Formula, Space group, System, Method, Result, lab value
Ni3S, Cmcm, +3% biaxial strain in the (001) plane, r2SCAN meta-GGA, a-axis lattice constant 6.866 Å; lattice parameter b 5.088 Å; lattice constant c 5.322 Å; density ρ 7.436 g/cc; mean nearest-neighbor separation 2.163 Å; shortest Ni–neighbor distance in the first coordination shell 2.123 Å, -
cubic BAs, F-43m, -2% uniaxial strain along [001], SCAN+rVV10, calculated smallest direct gap 3.309 eV, "unstrained BAs (F-43m): smallest direct gap 4.12 eV (298 K, ellipsometry)"
Pb4SnSTe4, No. 160, -, GGA-PBEsol, density ρ 7.910 g/cc; mean nearest-neighbor separation 3.120 Å; a-axis lattice constant 4.457 Å; lattice constant c 54.54 Å; average distance from the Sn site to its 6 nearest neighbors 3.141 Å, -
Cs2RbRhF6, No. 148, under +0.75% shear between [11-20] and [0001], HSE06 hybrid DFT, calculated smallest direct gap 4.732 eV, -
Y3LiAl3Ge2, No. 189, -, HSE06 hybrid DFT, volume per atom 20.0 Å3/atom, -
NaCdPS4, No. 82, -, HSE06 hybrid DFT, calculated smallest direct gap 4.420 eV, -
wurtzite boron phosphide, -, +0.8% uniaxial deformation along [11-20], vdW-DF3-opt2, calculated smallest direct gap 2.671 eV, "BP (F-43m): smallest direct gap 4.25 eV (film, photo- and electroreflectance)"
Ta2NbGeSi5, No. 5, -, r2SCAN meta-GGA, formation energy per atom -0.44 eV atom⁻¹, -
Ni6GeAs, No. 123, -, HSE12s, DOS within ~0.2 eV of E_F 0.351 states/eV per atom, -
AuGa, No. 187, -, LAK, DOS within ~0.2 eV of E_F 0.289 states/eV per atom; average Fermi velocity 11.22 10⁵ m/s, -
ZrHf2SSe5, P3m1, at 0.5 GPa, rVV10, calculated energy band gap 0.36 eV, -
CdZn3O4, P-43m, -, HLE17, harmonic mean of the directional hole effective masses 0.709 m_0, -
silicon carbide, No. 65, under +4.5% shear between [010] and [100], revTPSS, calculated energy band gap 0.00 eV, unstrained SiC (3C): band gap 2.3 eV (indirect; same value listed for 0 K and room temperature)
CrB-type yttrium monosilicide, -, +0.8% uniaxial deformation along [100], HSE06 hybrid DFT, lowest optical phonon frequency at Γ (imaginary shown as negative) 152.6 cm^-1, -
cinnabar-type mercuric selenide, No. 154, -, DFT-LDA, volume per atom 24.2 Å3/atom, HgSe (F-43m): volume 28.15 Å³/atom (diffraction)
NaPdO6Br, No. 149, -, SevenNet-0+D3(BJ) (machine-learned potential), shear modulus (VRH average) 24.60 GPa; aggregate Young's modulus Y (VRH) 63.31 GPa; second-order elastic constant C11 153.6 GPa; second-order elastic constant C12 80.82 GPa; second-order elastic constant C13 14.17 GPa; second-order elastic constant C33 41.70 GPa, -
Ti2Ge5C7, No. 160, ε_biax = +2.4% in the (0001) plane, r2SCAN0, calculated smallest direct gap 3.277 eV, -
CsErS2, No. 166, +2.4% biaxial (0001) strain at constant perpendicular cell length, PET-OMat-S (machine-learned potential), energy difference ΔE with respect to the unstrained lattice 10.06 meV/atom; average in-plane stress (tensile positive) 2.224 GPa, -
Na2SrS2, No. 164, at the lattice parameters of Na2BaS2, DD-r2SCANH, calculated smallest direct gap 4.568 eV, -
Ta2FeCoPd4, No. 65, -, r2SCAN meta-GGA, magnetic moment per atom 0.46 Bohr magnetons per atom, -
La2Pt4Zn3Ag, No. 21, -, PET-MAD-S 1.6 (machine-learned potential), compression modulus 112 GPa, -
HfPdAgSn, No. 216, -, GGA-PBEsol, volume per atom 18.1 Å3/atom, -
NbNi2, I4/mmm, -, vdW-DF3-opt1, DOS within ~0.2 eV of E_F 0.595 states/eV per atom; average Fermi velocity 3.409 10⁵ m/s, -
Ti6PtSn, Pm-3, -, PET-MAD-S 1.6 (machine-learned potential), volume per atom 16.8 Å3/atom, -